DFT results

formula & space group & system & method & remark & result & experiment \\
\hline
ZrTiMoN$_3$ & P312, no. 149 & - & PBEsol & - & C33 693.7 GPa; C44 207.1 GPa; Poisson's ratio ν$_H$ in the Hill approximation 0.240; aggregate compressional wave velocity V$_P$ 8.623 km s⁻¹; polycrystalline transverse sound velocity 5.045 km s⁻¹; Debye temperature Θ$_D$ from the average sound velocity 762.1 K & - \\
MgGa2SnN4 & I-42m & - & r2SCAN+D3(BJ)-ATM & - & heat of formation -0.57 eV atom⁻¹ & - \\
BeTe & P4$_2$/mnm, no. 136 & uniaxial strain ∥ [110]: +2% & HSE06 & - & theoretical minimum direct band gap 2.929 eV & unstrained BeTe (F-43m): smallest direct gap 4.2 eV \\
PtB & Cmcm, no. 63 & at the lattice parameters of NiB & PBEsol & without LO-TO splitting & highest phonon wavenumber at q = 0 (without LO–TO splitting) 921 cm^-1 & - \\
Sn$_4$S$_5$ & I4/m, no. 87 & (110) biaxial strain, ε$_∥$ = +2.4%, ε$_⊥$ = 0 & PET-OMAD-S (machine-learned potential) & - & strain energy 9.592 meV/atom; mean in-plane stress σ$_∥$ (positive = tensile) 2.581 GPa & - \\
Al$_2$Sn$_4$O$_{11}$ & P$\bar{1}$, no. 2 & - & HSE06+D3(BJ) & - & theoretical band gap E$_g$ 3.90 eV & - \\
β-V2O5 & P21/m & +2.4% uniaxial strain along [100], other dimensions held & HSEsol & - & theoretical minimum direct band gap 3.208 eV & unstrained V2O5 (Pmmn): smallest direct gap 2.3 eV (powder, diffuse reflectance) \\
Fe2Al3Ga & C2 & - & r2SCAN & - & theoretical minimum direct band gap 0.708 eV & - \\
MgSc$_3$Ir$_2$ & P4/mmm, no. 123 & - & PBEsol & - & bulk modulus 84 GPa & - \\
TiGe$_2$ & P6$_2$22, no. 180 & - & vdW-DF3-opt1 & - & cell volume per atom 15.6 Å3/atom & TiGe2 (Fddd): volume 15.97 Å³/atom (diffraction) \\
TiRu$_3$ & P6$_3$/mmc, no. 194 & at the lattice parameters of MoRu$_3$ & MACE-MPA-0 (machine-learned potential) & without LO-TO splitting & highest phonon wavenumber at q = 0 (without LO–TO splitting) 173 cm^-1 & - \\
Sb$_2$BiPTe$_2$Se$_4$ & Cm, no. 8 & - & LDA & - & G$_H$ 20.67 GPa; modulus of elasticity (Hill average) 51.25 GPa; frequency of the highest optical mode at Γ in the computed cell 322.2 cm^-1; Poisson's ratio ν$_H$ in the Hill approximation 0.240 & - \\
Ge$_3$S$_4$Te$_2$ & P$\bar{3}$m1, no. 164 & - & N12 & doubtful: it includes the strain energy of another functional's geometry & heat of formation -0.02 eV atom⁻¹ & - \\
A15 Ta$_3$Au & - & - & HSE12s & - & theoretical band gap E$_g$ 0.00 eV & band gap 0 eV (A15, a metal, no gap) \\
InAsO4 & Cmcm & - & mBJ & - & m$_h$* (harmonic average over directions) 2.101 m₀ & - \\
CsLiO2Cl & Cm & - & SevenNet-0 (machine-learned potential) & - & cell volume per atom 25.5 Å3/atom & - \\
Ni$_2$PtPd & P4/mmm, no. 123 & - & HSE06 & - & polycrystalline transverse sound velocity 2.040 km s⁻¹; Debye temperature Θ$_D$ from the average sound velocity 286.8 K & - \\
black orthorhombic CsPbI$_3$ & - & (001) biaxial strain, ε$_∥$ = +1%, ε$_⊥$ = 0 & PBEsol+D3 & - & theoretical minimum direct band gap 2.504 eV & - \\
SnS$_2$ & R$\bar{3}$m, no. 166 & (0001) biaxial strain, ε$_∥$ = +1.6%, ε$_⊥$ = 0 & r2SCAN+D3(BJ) & - & theoretical band gap E$_g$ 1.58 eV & SnS2 (P-3m1): band gap 2.22 eV (single crystal, n-type, grown by chlorine vapor transport) \\
Mg2PbGeP4 & I-4 & - & HSE06 & - & conduction-band effective mass 0.39 m₀ & - \\
TiW3 & P4/mmm & - & HISS & without LO-TO splitting & highest phonon wavenumber at q = 0 (without LO–TO splitting) 326 cm^-1 & - \\
FeCoSn2Si2 & C2 & - & r2SCAN & - & density of states within about 0.4 eV of the Fermi energy 0.661 states/eV per atom; frequency of the highest optical mode at Γ in the computed cell 310.6 cm^-1 & - \\
InAl$_2$B$_2$As$_5$ & R3m, no. 160 & - & PET-OMat-S (machine-learned potential) & - & cell volume per atom 20.7 Å3/atom & - \\
Cs4InF5 & I4 & - & PBEsol & - & conduction-band effective mass 1.02 m₀ & - \\
IrPTe & P2$_1$3, no. 198 & - & LDA & - & m$_h$* (harmonic average over directions) 0.340 m₀; G$_H$ 112.8 GPa; modulus of elasticity (Hill average) 280.9 GPa; C11 381.8 GPa; C12 84.66 GPa & - \\
V$_2$MoCu & P4/nmm, no. 129 & - & HSE06 & - & density of states within about 0.2 eV of the Fermi energy 0.479 states/eV per atom & - \\
Hf$_2$PtNiGe$_2$ & P$\bar{4}$m2, no. 115 & - & HSE06 & - & theoretical band gap E$_g$ 0.45 eV & - \\
In2AlGaTe2Se2 & P1 & - & r2SCAN & - & conduction-band effective mass 0.31 m₀ & - \\
Al$_6$Si$_5$ & R$\bar{3}$c, no. 167 & -1.6% (0001) biaxial strain & MACE-MPA-0 (machine-learned potential) & - & lowest ω$_{opt}$(Γ) (< 0 if imaginary) 62.70 cm^-1 & - \\
GaAsSSe$_3$ & P1, no. 1 & - & HSE06 & - & theoretical band gap E$_g$ 1.93 eV & - \\
Hg$_2$MnZnS$_2$Se$_2$ & P1, no. 1 & +1.5% (001) biaxial strain & HSE06 & - & highest spin magnetic moment among all atomic sites 4.472 Bohr magnetons & - \\
cubic perovskite BaMoO$_3$ & Pm$\bar{3}$m, no. 221 & - & MS0 & - & theoretical band gap E$_g$ 0.00 eV & - \\